DFT results

Compound  Space group  Case  Functional  Remark  Result  experiment
CsLaZnTe3  Cmcm, no. 63  -  r²SCAN+rVV10  -  enthalpy of formation -1.4 eV/atom  -
TiCuGe2  P-3m1  -  r²SCAN  -  crystal density 6.49 g/cm³; signed distance to the hull of all other phases (positive above) 237 meV per atom; cohesive energy per atom 4.20 eV/atom; N(EF) 0.62 per eV per atom  -
Li4BrCl3  P-43m  -  r²SCAN  -  net magnetic moment μ 0.0 μB/atom  -
YPaRu2  Fm-3m, no. 225  (331) slab  r²SCAN  -  surface formation energy 1.1 J/m^2  -
AcBeSi  I41md, no. 109  -  r²SCAN  -  enthalpy of formation -0.4 eV/atom  -
ZrBr  R-3m  -  r²SCAN+rVV10  -  volume per atom 25 A^3/atom  volume 24.86 Å³/atom (diffraction)
anhydrous lithium hydroxide (LiOH)  R3m, no. 160  -  r²SCAN  -  enthalpy of formation -1.6 eV/atom  LiOH (P4/nmm): formation enthalpy -484.93 kJ/mol (298.15 K)
Sc2In2Zr3N4  R-3m, no. 166  no spin  r²SCAN  -  crystal density 6.57 g/cm³; cohesive energy per atom 6.01 eV/atom; N(EF) 0.456 per eV per atom  -
La2C2Cl  C2/m, no. 12  -  r²SCAN+rVV10  -  net magnetic moment μ 0.0 μB/atom  -
Ir4Cu2B3  Immm, no. 71  -  r²SCAN  -  enthalpy of formation -0.2 eV/atom  -
Ta2AsSe2  R3m, no. 160  -  r²SCAN+rVV10  -  energy per unit area required to peel a layer from the bulk 25.7 meV/Å^2  -
Ca3Ni8Pd  R-3m, no. 166  -  r²SCAN  the magnetic order is undecided  net magnetic moment μ 0.3 μB/atom  -